- γ-InSe (space group R3m, rhombohedral), sheared by +1.12% between the [11̄00] and [112̄0] axes: GW (G0W0@r²SCAN) calculated Eg (direct) 1.429 eV [measured: unstrained InSe (rhombohedral, R3m): smallest direct gap 1.35 eV]
- Al₂Ga₂Te₃Se₃ (space group Cm, monoclinic): r²SCAN+rVV10 (remark: without LO-TO splitting) ω_max(Γ) 310 cm^-1
- GeBi₄STe₆ (space group P3̄m1, trigonal): rVV10 (remark: without LO-TO splitting) ω_max(Γ) 195 cm^-1
- Cd₃BaTe₄ (space group P4/mmm, tetragonal), fixed BaCa₃Te₄ cell: vdW-DF-cx DOS near EF (about ±0.2 eV) 0.504 states/eV per atom
- hexagonal Ga2S3 (space group P61): MACE-MPA-0 (machine-learned potential) cell volume per atom 23.0 Å³ per atom [measured: Ga2S3 (Cc): volume 21.34 Å³/atom (294 K, diffraction)]
- KGaGeS4 (space group I-4): r²SCAN+D3(BJ) cell volume per atom 25.2 Å³ per atom
- ZnCu₂GeTe₄ (space group I4̄, tetragonal), [100] axis strained uniaxially by -1%: DFT (r2SCAN) cell volume per atom 27.1 Å³ per atom
- RhTiHf₂ (space group P4/mmm, tetragonal): DFT (PBEsol) C13 116.0 GPa, C33 188.2 GPa, C44 71.97 GPa, Voigt-Reuss-Hill Poisson ratio ν_VRH 0.327, isotropic aggregate VP 4.337 km/s, transverse acoustic velocity vT in polycrystalline form 2.198 km/s
- SnTiNb₂S₈ (space group P1̄, triclinic), +3% [001] uniaxial strain, lateral dimensions fixed: rVV10 lowest zone-centre optic mode frequency (negative when imaginary) -107.5 cm^-1
- InSr₃O (space group Pm3̄m, cubic): TM E_f -1.34 eV atom⁻¹
- TiSrO₃ (space group P2₁/m, monoclinic), [001] axis strained uniaxially by -1.5%: DFT (r2SCAN) cell volume per atom 16.2 Å³ per atom [measured: unstrained TiSrO3 (Pm-3m): volume 11.85 Å³/atom (diffraction)]
- Ca3AlO (space group Pm-3m), -0.5% uniaxial strain along [110]: SOGGA lowest zone-centre optic mode frequency (negative when imaginary) 149.0 cm^-1